Computed values

With LDA, we obtain for the (110) chalcopyrite copper aluminum sulfide surface (3.8 Å film) a surface energy σ of 0.6 J/m². Calculations on a two-dimensional structure of NbSSe (P-3m1) (2 layers) with PBE+D3(BJ) yield a cleaving energy of 0.6 J/m². With GGA-PBE, we obtain for ZrTiO4 (I-4m2) a V/N of 13 Å3/atom. With r²SCAN, we obtain for the (11-20) surface of Co-Al compound CoAl3 (R-3m) (4.2 Å film) a density of states within about 0.2 eV of the Fermi energy of 0.403 states/eV per atom, a spin polarization around the Fermi energy of -23.50 % and a maximum atom-resolved spin moment of 1.608 μB. Calculations on the (110) surface of chalcopyrite AgGaS2 (I-42d) (4.0 Å film) with HSE06@PBE yield an IP of 7.1 eV. With AM05, we obtain for a (010) film of VNi2 (about 7 Å thick) a workfunction of 4.0 eV. In the lab, Li2Se (Fm-3m) shows a volume of 18.05 Å³/atom (diffraction). Calculations on antifluorite dilithium selenide with r2SCAN+SOC yield a V/N of 18 Å3/atom. Measurements on CdSnAs2 (I-42d) find a = 6.092 Å (chalcopyrite, X-ray diffraction) and a density of 5.72 g/cm³ (chalcopyrite). Calculations on chalcopyrite CdSnAs2 (I-42d) with GGA-PBEsol yield a unit cell dimension a of 6.109 Å, a unit cell dimension c of 12.01 Å, a mass per unit volume of 5.644 g cm⁻³, a ⟨dNN⟩ of 2.628 Å and a shortest interatomic distance of 2.626 Å. With r²SCAN, we obtain for the Co-Pt-Ni compound CoPt2Ni (Cmmm) a density of states within about 0.4 eV of the Fermi energy of 0.841 states/eV per atom, a spin polarization around the Fermi energy of -59.42 % and a maximum atom-resolved spin moment of 2.178 μB. Calculations on a Zn atom occupying a Cu lattice site in calcium copper phosphide (CaCuP) (P6_3/mmc) (1 in 8) with PW91 (remark: doubtful) yield a density of states within about 0.4 eV of the Fermi energy of 0.231 states/eV per atom. Calculations on a neutral C vacancy (site 1 of 4) in NbSi3C4 (P3m1) (32-atom cell, from the pure elements) with PET-OMat-S (machine-learned potential) yield a defect formation energy of 2.8 eV. With r2SCAN+rVV10, we obtain for an As atom occupying a Te lattice site in a sheet of MoTe2 (molybdenum(IV) telluride) (12.5% As) (remark: doubtful) an electron affinity χ of 4.9 eV. With PBE+D3(BJ), we obtain for ordered W0.5Mo0.5O2 (Cm) a bulk modulus of 108 GPa. With GGA-PBEsol, we obtain for the (100) surface of indium gallium arsenide (In2GaAs3) (I-4m2) (8.4 Å film) an electron affinity χ of 4.1 eV. As measured, BAs (F-43m) has a band gap of 1.82 eV (cubic (zinc blende), single crystal, 300 K, UV-visible absorption). Calculations on cubic boron monoarsenide (F-43m) with GW (G₀W₀@PBEsol) yield a calculated electronic band gap of 1.8 eV. With GGA-PBE, we obtain for BiScO2Se (Cmcm) (remark: doubtful: it includes the strain energy of another functional's geometry) an E_mix (ref. Bi2O2Se and Sc2O2Se, both I4/mmm) of 34.57 meV/atom. Calculations on ZrTi3O8 (Pm) with LAK yield a calculated largest energy gap near the Fermi level of 3.563 eV and a calculated energy of the lowest unoccupied state relative to the highest occupied state of 3.563 eV. With GGA-PBE, we obtain for the (11-20) surface of gamma-MoC (P-6m2) (5.8 Å film) a surface energy σ of 3.3 J/m². With RPBE, we obtain for the (010) B27 titanium monosilicide surface (7.2 Å film) a workfunction of 3.8 eV. Calculations on the (001) rocksalt scandium monoantimonide surface (17.6 Å film) with PBE+rVV10L yield a density of states within about 0.2 eV of the Fermi energy of 0.187 states/eV per atom. With revTPSS, we obtain for the neutral Ar interstitial in ordered Sc0.75Al0.25N (P-43m) (32-atom cell, from the pure elements) (remark: doubtful: it includes the strain energy of another functional's geometry) a defect formation energy of 5.4 eV. With GGA-PBE, we obtain for a neutral vacancy on the Si sublattice (site 3 of 5) in CSi7 (Amm2) (32-atom cell) a density of states within about 0.4 eV of the Fermi energy of 0.227 states/eV per atom. With LDA+U, we obtain for BaSrSbVO6 (Pm) a net spin moment of 0.1 μB per atom. Calculations on the (010) surface of Ag2CuAl (Cm) (4.4 Å film) with r²SCAN yield a density of states within about 0.2 eV of the Fermi energy of 0.518 states/eV per atom.